First-principles data

[HSE06@PBE] ordered AlP0.25As0.75 (space group Pmm2, No. 25), (001) biaxial strain, ε = +2.25%: calculated smallest direct gap = 1.875 eV
[r²SCAN0+D4] Ga4Al2P5As (space group Pmm2), at 3 GPa: calculated smallest direct gap = 3.025 eV
[PBE+U] Na2CrO3 (space group Fddd, No. 70): volume = 10.9 Å³ per atom
[LAK] zinc-blende AlAs (space group F-43m, No. 216), (001) biaxial strain, ε = -2%: volume = 23.0 Å³ per atom; vs measured: unstrained AlAs (F-43m): volume 22.67 Å³/atom (diffraction)
[PET-OMat-S (machine-learned potential)] NiAgSn2Al2 (space group P-6m2) (remark: without LO-TO splitting): highest zone-center phonon = 296 cm⁻¹
[DFT-PBEsol] CaTiO3 (space group Pm-3m, No. 221), in the CaSnO3 lattice (remark: doubtful): hole mass (harmonic mean over directions) = 1.245 m_e
[DFT-PBE] TiMo3N4 (space group P-6m2, No. 187), (0001) biaxial strain, ε = +1.5%: density of states within about 0.2 eV of the Fermi level = 0.487 states/eV per atom, energy relative to the unstrained cell = 8.413 meV/atom, mean in-plane stress, positive in tension = 8.923 GPa
[DFT (LDA)] C15 RbBi2 (remark: doubtful): density of states within about 0.2 eV of the Fermi level = 0.646 states/eV per atom